Within PET-MAD-S 1.6 (machine-learned potential), AlCu2Ru (P-3m1, trigonal) (remark: without LO-TO splitting) is found to have a highest Γ-point phonon frequency of 319 cm^-1. Within DFT (PBEsol), B32 GaLi (remark: without LO-TO splitting) is found to have a highest Γ-point phonon frequency of 366 cm^-1. NbP (I41md) was studied in DFT (PBEsol) (remark: without LO-TO splitting), where its highest Γ-point phonon frequency equals 390 cm^-1. Experiment gives it a highest zone-centre phonon of 389.2 cm⁻¹ (non-centrosymmetric body-centred tetragonal (NbAs type), single crystal, 300 K, polarized micro-Raman). rhombohedral GeTe (-1% biaxial strain parallel to (0001)) was studied in DFT (PBE) (remark: without LO-TO splitting), where its highest Γ-point phonon frequency equals 139 cm^-1. Experimentally, unstrained GeTe (R3m) has a highest zone-centre phonon of 123 cm⁻¹ (Raman). rock-salt HfC (Fm-3m) (at 8 GPa) was studied in DFT (PBE) (remark: without LO-TO splitting), where its highest Γ-point phonon frequency equals 456 cm^-1. BiTlTe2 (R-3m, rhombohedral) was studied in PET-OMAD-S (machine-learned potential) (remark: without LO-TO splitting), where its highest Γ-point phonon frequency equals 112 cm^-1. Within PET-OMAD-S (machine-learned potential), TlGaPAs (R3m) (remark: without LO-TO splitting) is found to have a highest Γ-point phonon frequency of 327 cm^-1. Within DFT (PBEsol), delafossite CuScO2 (R-3m) (remark: without LO-TO splitting) is found to have a highest Γ-point phonon frequency of 697 cm^-1. PtMo2Nb (P42/mmc, tetragonal) was studied in PET-MAD-S 1.6 (machine-learned potential) (remark: without LO-TO splitting), where its highest Γ-point phonon frequency equals 303 cm^-1. Within DFT (PBEsol), anti-CdI2-type Ag2F (-1% strain applied along the [1-100] axis) (remark: without LO-TO splitting) is found to have a highest Γ-point phonon frequency of 258 cm^-1. Within PET-OMAD-S (machine-learned potential), ZnHgCdTe3 (P3m1, trigonal) (remark: without LO-TO splitting) is found to have a highest Γ-point phonon frequency of 179 cm^-1. CrPb2 (P6222) was studied in SevenNet-l3i5 (machine-learned potential) (remark: without LO-TO splitting), where its highest Γ-point phonon frequency equals 111 cm^-1. Within DFT (PBEsol), NbHfSi (P3m1, trigonal) (remark: without LO-TO splitting) is found to have a highest Γ-point phonon frequency of 408 cm^-1. TaWMoRu (F-43m) was studied in DFT (PBEsol) (remark: without LO-TO splitting), where its highest Γ-point phonon frequency equals 234 cm^-1. CdMg2N2 (P-3m1) was studied in DFT (PBEsol) (remark: without LO-TO splitting), where its highest Γ-point phonon frequency equals 496 cm^-1. Al2RhTi (P4/mmm, tetragonal) was studied in DFT (PBEsol) (remark: without LO-TO splitting), where its highest Γ-point phonon frequency equals 388 cm^-1.